{"compound": "CeCo2P2", "space_group": "P4/nmm, tetragonal", "method": "r2SCAN", "formation energy [eV/atom]": -1.0}
{"compound": "TlAgB2Se4", "space_group": "P2/m, monoclinic", "method": "HSE06", "theoretical least direct gap [eV]": 1.59}
{"compound": "anti-CdCl2-type Cs2O", "space_group": "R-3m, rhombohedral", "method": "an optimally tuned hybrid (PBE-based, with a spin-orbit correction)", "theoretical excess of the least direct gap over the band gap, by the optimally tuned hybrid [eV]": 0.62}
{"compound": "KH2PO4", "space_group": "Cc, monoclinic", "method": "r2SCAN+rVV10", "theoretical band gap [eV]": 6.2, "expt.": "KH2PO4 (tetragonal paraelectric, I-42d): band gap = 7.6 eV"}
{"compound": "Li2ZnO2", "space_group": "P-4m2", "method": "HSE06", "magnetic moment [μB/atom]": 0.0}
{"compound": "AlSb", "method": "PBE", "theoretical least direct gap [eV]": 1.28, "expt.": "smallest direct gap = 2.3 eV"}
{"compound": "Li10Ti3Si2O15", "space_group": "Cmc21, orthorhombic", "method": "r2SCAN", "formation energy [eV/atom]": -2.8}
{"compound": "CoSiO3", "space_group": "P21, monoclinic", "method": "r2SCAN+U", "theoretical least direct gap [eV]": 3.80}
{"compound": "Zr3CoSi3", "space_group": "C2/m", "method": "r2SCAN", "volume [Å³/atom]": 16}
{"compound": "V9Ir3Si4", "space_group": "Pmm2", "method": "r2SCAN", "volume [Å³/atom]": 13}
{"compound": "Ag2ReI6", "space_group": "R-3, rhombohedral", "method": "r2SCAN+rVV10", "volume [Å³/atom]": 33}
{"compound": "ZnInON", "space_group": "Pmn21, orthorhombic", "method": "HSE06", "theoretical band gap [eV]": 1.0}
{"compound": "Rb2MgSi4", "space_group": "F-43m", "method": "r2SCAN", "formation energy [eV/atom]": -0.1}
{"compound": "EuTiO3Br", "space_group": "C2/m", "method": "r2SCAN", "formation energy [eV/atom]": -3.0}
{"compound": "Ba2MnNbO6", "space_group": "I4/mmm", "method": "PBE", "volume [Å³/atom]": 14}
{"compound": "HfNi3H4", "space_group": "Pmn21, orthorhombic", "method": "r2SCAN", "formation energy [eV/atom]": -0.2}